Calculated properties

Be2 Mn1 Pt1 (Fm3̄m, #225) / DFT (r2SCAN) / magnetization M 0.87 μ_B/atom
Ga1 Gd1 H1 (Cmcm, #63) / DFT (r2SCAN) / theoretical energy gap 0.00 eV
La2Pt2O5 (P42/m) / DFT (r2SCAN) / compression modulus 149 GPa
ZnMnCl4 (Cmcm) / r2SCAN+U+rVV10 / magnetization M 0.00 μ_B/atom
Ga1 H1 Mn3 (P4mm, #99) / DFT (PBE) / volume 10.5 Å³ per atom
Be4 K1 P3 (P4/mmm, #123) / r2SCAN+rVV10 / magnetization M 0.00 μ_B/atom
Mo3Pt (P63/mmc) / DFT (r2SCAN) / heat of formation -0.05 eV atom⁻¹
Br1 Ir1 Te1 (Pmmn, #59) / r2SCAN+D4 / volume 25.6 Å³ per atom
BeCdSi2P4 (I-4) / DFT (PBE) / theoretical minimum direct band gap 1.45 eV
Ca2 I1 O3 V1 (P2₁/m, #11) / DFT (r2SCAN) / magnetization M 0.00 μ_B/atom
K2 Pt1 Zn1 (P3̄m1, #164) / DFT (r2SCAN) / heat of formation -0.17 eV atom⁻¹
CuPt3AuS4 (P21) / DFT (PBEsol) / heat of formation -0.32 eV atom⁻¹
Ni2TeO6 (P312) / DFT (r2SCAN) / theoretical energy gap 1.05 eV
Al2 Ca1 O4 (C2/c, #15) / the learned potential PET-MAD, at its own relaxed structure and not DFT's / average atomic volume at the MLIP-relaxed geometry 10.80 Å³ per atom / formation energy from geometry optimization with a machine learning interatomic potential alone -3.290 eV atom⁻¹ / distance to the convex hull for the structure optimised solely with a machine-learnt potential 31 meV/atom
Ga5 Rh4 Ru1 (R3̄m, #166) / DFT (r2SCAN) / magnetization M 0.00 μ_B/atom
Ga1 Lu1 O3 (R3c, #161) / hybrid DFT (HSE06) / theoretical energy gap 5.30 eV
La2NiCoO6 (P21/c) / DFT (r2SCAN) / crystal density 7.29 g/cc / decomposition energy (negative if stable) 10 meV/atom / atomisation energy per atom 5.95 eV atom⁻¹ / density of states at the Fermi level 0.11 per eV per atom
Ga2SnTe3 (R3m) / DFT (r2SCAN) / magnetization M 0.00 μ_B/atom
Gd2 O7 Os1 (Cc, #9) / DFT (r2SCAN) / magnetization M 0.00 μ_B/atom
alpha-TeO2 (P41212) / hybrid DFT (HSE06) / theoretical energy gap 4.18 eV [measured: band gap = 3.69 eV (powder, 295 K, diffuse reflectance)]
Ni3 Tl1 (I4/mmm, #139) / r2SCAN+rVV10 / volume 14.9 Å³ per atom
Br2 Mn1 (P3̄m1, #164), transition: Curie / r2SCAN+rVV10 fit to orders / Curie-Weiss temperature from energy mapping -183 K / spin-wave bandwidth (total-energy mapping method) 33 meV / spin stiffness D (fit to magnetic orderings) 102 meV Å² [measured: Br2 Mn1 (phase not stated): Curie-Weiss temperature = -2 K (70 to 180 K)]
Co3P (Cmcm) / DFT (r2SCAN) / maximum local magnetic moment 1.71 μ_B / J_s 0.73 T / magnitude of the spin polarization at the Fermi level 24 % / energy advantage of parallel spin alignment over the best alternative arrangement 19.8 meV per magnetic atom
Si1 V2 (I4/mcm, #140) / DFT (PBE) / heat of formation -0.44 eV atom⁻¹